Simulation summary

Calculations on beta-Sn₃N₄ with PBE yield a theoretical density of 5.699 g/cm^3, a mean distance to the closest neighbouring atom of 2.052 Å, an a-axis length of 8.940 Å, a lattice constant c of 3.470 Å and a shortest distance between tin and a neighbouring atom of 2.048 Å. In the lab, Sn3N4 (γ, spinel, Fd-3m) shows a density of 7.42 g/cm³. With MACE-MPA-0 (machine-learned potential), we obtain for NaLiTa₂O₆ (space group R3) a B_0 of 103 GPa. With WC, we obtain for α-Zr a lowest optical phonon frequency at Γ (imaginary shown as negative) of 65.11 cm⁻¹. Calculations on Ag6GaSb (space group Pmm2) with r²SCAN yield an average DOS within approximately ±0.2 eV of the Fermi level of 0.248 states/eV per atom. Calculations on YInAlN₃ (space group P3m1) with r²SCAN yield a C13 of 95.11 GPa, a C33 of 406.2 GPa and a C44 of 95.99 GPa. Calculations on delafossite CuInO2 (space group R-3m) with PET-OMat-S+D3(BJ) (machine-learned potential) (remark: without LO-TO splitting) yield a maximum zone-center phonon frequency (no LO-TO splitting) of 646 cm⁻¹. As measured, CuInO2 (R-3m) has a highest zone-centre phonon of 678 cm⁻¹ (3-layer polytype, powder, Raman). With PET-OMat-S+D3(BJ) (machine-learned potential), we obtain for AlB₇N₈ (space group Cmm2) (ε_[001] = -1%, uniaxial) an average volume per atom of 9 Å^3/atom. With r²SCAN, we obtain for Hf₂TiO₆ (space group P-3m1) (lattice parameters set to Hf₂ZrO₆ values) (remark: doubtful) an effective mass of electrons of 2.59 m0. With r2SCAN+D3(BJ), we obtain for AsSbSeTe₂ (space group R3m) an average volume per atom of 29 Å^3/atom. With B3LYP, we obtain for LaAgO₂ (space group R-3m) a calculated E_g of 4.7 eV. Calculations on KO₃Cl (space group R3m) with PBEsol yield a ⟨ε_∞⟩ of 2.322, an orientationally averaged refractive index in the long-wavelength limit of 1.524 and a linear birefringence (e-ray index minus o-ray index) of -0.118. Measurements on KO3Cl (P21/m) find a size of the birefringence of 0.115 (at 589 nm). Measurements on KO3Cl (monoclinic, P21/m) find a refractive index of 1.409 (at 589 nm, lower of two listed indices). Calculations on Li₂TaNbO₆ (space group I4mm) (under biaxial strain of -0.75% in the (001) plane) with GW (G0W0@PBE) yield a calculated minimum vertical band gap of 3.706 eV. With PBEsol, we obtain for Na2NiAlF7 (space group Imma) (remark: doubtful) an effective mass of electrons of 4.37 m0. With SevenNet-l3i5 (machine-learned potential), we obtain for α2-Ti₃Al a lowest optical phonon frequency at Γ (imaginary shown as negative) of 122.8 cm⁻¹. With PBEsol, we obtain for CoMnP (space group P-62m) (ε_[1-100] = +0.75%, uniaxial) a magnetic moment per atom of 1.0 μ_B/atom. Measurements on unstrained CoMnP (Pnma) find a saturation moment per atom of 1 μB (approximate). Calculations on Sr2ScMnO5F (space group Pmmm) (on the lattice of Sr2GaMnO5F) with r²SCAN yield a magnetic moment per atom of 0.3 μ_B/atom. With r2SCAN+D3(BJ), we obtain for PBr3 (space group P63) (+1% biaxial strain in the (0001) plane, other dimensions held) a strain energy per atom of 0.168 meV per atom and an average in-plane stress (tensile positive) of 0.141 GPa. With PBEsol, we obtain for TaNbRu₂ (space group P4/mmm) (under biaxial strain of +1.5% in the (001) plane) an a-axis length of 3.076 Å, a lattice constant c of 6.655 Å, a theoretical density of 12.55 g/cm^3, a mean distance to the closest neighbouring atom of 2.706 Å, a shortest center-to-vertex distance in the Ta coordination polyhedron of 2.673 Å and a largest Ta–ligand distance in the first coordination shell of 2.673 Å. Calculations on CdZnTe₂ (space group R3m) with bond-order (force field) yield a ΔE relative to P-4m2 of 11.37 meV per atom. With PBEsol, we obtain for Ga2AlPAs2 (space group P3m1) (remark: without LO-TO splitting) a maximum zone-center phonon frequency (no LO-TO splitting) of 424 cm⁻¹. Calculations on Sr2ZrRuO6 (space group P4/mcc) with SevenNet-0 (machine-learned potential) yield an average volume per atom of 14 Å^3/atom. With r²SCAN, we obtain for Co4NiSi10 (space group Immm) (-1.6% biaxial strain in the (001) plane) a largest Co–ligand distance in the first coordination shell of 2.315 Å and a (001) out-of-plane strain of 1.244 %. Calculations on GaPO₄ (space group C222₁) (ε_[010] = +0.8%, uniaxial) with LDA yield a harmonic mean of the directional hole effective masses of 3.379 m0. With PBE, we obtain for cubic ReO3 (space group Pm-3m) (+1% uniaxial strain along [001]) an average volume per atom of 14 Å^3/atom. Measurements on unstrained ReO3 (Pm-3m) find a volume of 13.02 Å³/atom (diffraction).